Calculated properties

Cs2FeBrF6 [I4/mmm, tetragonal] (uniaxial strain ∥ [110]: -1.2%) was studied in rMS-RPBEl, where its largest single-site spin moment (m_max) equals 2.761 μB. Mg3ZnV2O8 [R-3m, rhombohedral] (uniaxial strain ∥ [0001]: +2.4%) was studied in TASK, where its largest single-site spin moment (m_max) equals 1.116 μB. Within optPBE-vdW, Sr2UCu2S5 [C2/m, monoclinic] is found to have a largest single-site spin moment (m_max) of 1.987 μB. ScCr2AlO6 [R3, rhombohedral] was studied in M06, where its largest single-site spin moment (m_max) equals 3.001 μB. AgCoF4 [Cmmm, orthorhombic] was studied in DFT-PBEsol, where its largest single-site spin moment (m_max) equals 2.848 μB. AgNi2IO6 [R3, rhombohedral] (+2% equibiaxial strain in (0001), other strain components zero) was studied in DFT-r2SCAN (remark: not the ground state), where its largest single-site spin moment (m_max) equals 1.705 μB, its elastic strain energy equals 9.835 meV per atom and its mean biaxial stress (tension positive) equals 6.551 GPa. FeCoC [P2/m, monoclinic] (90° spin spiral) was studied in WC, where its largest single-site spin moment (m_max) equals 1.602 μB and its ΔE vs. the FM-start solution equals 35.74 meV per Fe atom. Measurements on CrPO4 (Cmcm) find an ordered moment of 2.55 μB (for Cr, give or take 0.1, at 5 K, by neutron diffraction, on a powder). CrPO4 [Cmcm, orthorhombic] (at 15 GPa) was studied in PBEsol+SOC, where its largest single-site spin moment (m_max) equals 2.778 μB and its max. abs. orbital moment on a single atom equals 0.036 μB. SrRuTeO6 [P312, trigonal] ((0001) biaxial strain, ε = -2.25%) was studied in DFT (LDA), where its largest single-site spin moment (m_max) equals 1.396 μB. TiFe2Cd [P4/mmm, tetragonal] was studied in DFT-HSE06 (remark: doubtful), where its largest single-site spin moment (m_max) equals 2.857 μB. Co5Pd4Ni [P3m1] (-2% uniaxial strain along [1-100]) was studied in DFT-PBEsol, where its largest single-site spin moment (m_max) equals 1.905 μB and its tension-positive uniaxial stress equals -5.488 GPa. KMnVF6 [P312] (-2% biaxial strain in the (0001) plane) was studied in DFT-PBEsol, where its largest single-site spin moment (m_max) equals 4.517 μB, its elastic strain energy equals 1.633 meV per atom and its mean biaxial stress (tension positive) equals -1.286 GPa.